Simulation summary

* C16H11N3 (space group P-1), at 4 GPa: HSE06+D3 volume 8.1 Å³ per atom [experiment: C16H11N3 (P-1) at ambient pressure: volume = 9.89 Å³/atom (293 K, diffraction)]
* tetragonal Al4PtNiIr4Mn2Zr4 (space group I-42m, No. 121): r²SCAN density 10.91 g/cm³, mean distance to the nearest neighbour 2.682 Å, lattice constant a 6.219 Å, lattice constant c 12.63 Å, mean distance from the Zr site to its 14 nearest neighbours 2.887 Å
* ZrTi2Pt3Si3 (space group P3m1), -1% biaxial strain in the (0001) plane: M08-SO calculated smallest direct gap 4.319 eV
* hexagonal Sn3NiRh2La3 (space group P-62m, No. 189): SG4 volume 21.8 Å³ per atom
* trigonal WAlInO6 (space group P-31c, No. 163), -2.4% biaxial strain in the (11-20) plane: HSE06 calculated smallest direct gap 4.378 eV
* cubic VBaSe3 (space group Pm-3m, No. 221): GGA-PBEsol energy of formation -1.09 eV per atom
* rhombohedral zinc metasilicate (space group R32, No. 155): r²SCAN mean electron mass 0.34 electron masses
* tetragonal Sc2BC2 (space group I4/mmm, No. 139), +1.5% biaxial strain in the (001) plane: MACE-MPA-0 (machine-learned potential) lowest optical phonon at the zone centre (negative if imaginary) 194.7 cm⁻¹
* monoclinic Al3InN2As2 (space group Cm, No. 8), at 3 GPa: MACE-MPA-0 (machine-learned potential) (remark: doubtful: it relaxed to a cell whose proportions differ from the given one's by over 8%) volume 16.6 Å³ per atom
* monoclinic Pb2CdO2Cl2 (space group C2/m, No. 12): r2SCAN+rVV10 mean distance from the Pb site to its 3 nearest neighbours 2.328 Å
* FeTi2Si2 (space group C2/m), -1% biaxial strain in the (001) plane: GGA-PBEsol density of states within about 0.2 eV of the Fermi level 0.542 states/eV per atom, energy relative to the unstrained cell 3.695 meV/atom, mean in-plane stress, positive in tension -3.795 GPa
* Nb2Sn3SSe9 (space group P3m1), +1.5% biaxial strain in the (0001) plane: LDA density of states within about 0.4 eV of the Fermi level 0.334 states/eV per atom
* orthorhombic RuPd3Co4 (space group Immm, No. 71): r²SCAN calculated band gap 0.00 eV
* hexagonal Zn3Ta (space group P-6m2, No. 187): GGA-PBEsol bulk modulus 121 GPa
* hexagonal Pb3S2Se (space group P6_3/mmc, No. 194): DD-r2SCANH calculated smallest direct gap 2.024 eV
* tetragonal AgNa2RbO2 (space group I4/mmm, No. 139): HSE06 calculated band gap 3.13 eV
* ZrTiMn2Co2 (space group Pc): r²SCAN (remark: doubtful) density of states within about 0.4 eV of the Fermi level 0.884 states/eV per atom, spin polarisation near the Fermi level -18.20 %, largest spin moment on one atom 2.430 μB
* orthorhombic CoAu5 (space group Cmmm, No. 65): LDA net moment 0.27 μB per atom
* cubic IrTaGe (space group P-43m, No. 215): HISS (remark: doubtful: it includes the strain energy of another functional's geometry) energy relative to the F-43m order 363.1 meV/atom
* trigonal Mn2HfBa3O9 (space group P-3m1, No. 164): DD-r2SCANH calculated smallest direct gap 2.715 eV, largest spin moment on one atom 2.892 μB
* ZnTiH6 (space group Fm-3m): vdW-DF volume 12.1 Å³ per atom
* InGa3Al2N6 (space group R3), -3% biaxial strain in the (11-20) plane, other dimensions held: r²SCAN hole mass (harmonic mean over directions) 0.653 m_e, energy relative to the unstrained cell 32.11 meV/atom, mean in-plane stress, positive in tension -15.19 GPa
* orthorhombic In5GaAs3Sb3 (space group Pmm2, No. 25), +2.4% uniaxial strain along [100]: N12 volume 30.7 Å³ per atom
* rhombohedral In7P4As3 (space group R3m, No. 160), R3m order with 29% unlike pairs: SevenNet-l3i5 (machine-learned potential) lowest optical phonon at the zone centre (negative if imaginary) 27.89 cm⁻¹
* FeCu12In3 (space group P4/mmm): PBEsol+DMFT largest lasting moment of a d shell in the paramagnet 2.460 μB, largest instantaneous moment of a d shell 2.660 μB
* Ta2Ni3PdAu2 (space group Ibam), Ibam order with 50% unlike pairs: EAM (force field) shear modulus (Hill average) 36.02 GPa, Young's modulus (Hill average) 100.9 GPa, highest zone-centre vibration of the computed cell 225.5 cm⁻¹, energy relative to the C222 order -4.000 meV/atom, Poisson's ratio (Hill average) 0.400, longitudinal speed of sound in a polycrystal 3.855 km/s
* monoclinic BaMg2AsBi (space group Cm, No. 8), Cm order with 61% unlike pairs: AM05 (remark: doubtful: it includes the strain energy of another functional's geometry) energy relative to the Cm order with 50% unlike pairs -8.390 meV/atom
* tetragonal InCuSiTe4 (space group I-4, No. 82): r²SCAN energy of formation -0.25 eV per atom
* rhombohedral CdSiF6 (space group R-3, No. 148): WC elastic constant C33 62.03 GPa, elastic constant C44 31.65 GPa, Poisson's ratio (Hill average) 0.200, longitudinal speed of sound in a polycrystal 3.381 km/s, transverse speed of sound in a polycrystal 2.071 km/s, elastic Debye temperature 298.1 K
* Al3InN4 (space group Pm-3m): HSE06 onset of strong absorption (10 per μm) 5.365 eV, reflectance at 589 nm 15.70 %, refractive index at 589 nm 2.312, extinction coefficient at 589 nm 0.000, refractive index at 193 nm 3.054, extinction coefficient at 193 nm 0.377
* triclinic ordered MoSe1.5Te0.5 (space group P-1, No. 2), P-1 order with 41% unlike pairs: HSE06+D3(BJ) (remark: doubtful: it includes the strain energy of another functional's geometry) energy of formation -0.53 eV per atom
* tetragonal gold(II) sulfate (space group I-4, No. 82): GGA-PBEsol volume 13.5 Å³ per atom [experiment: AuSO4 (Pbca): volume = 14.71 Å³/atom (diffraction)]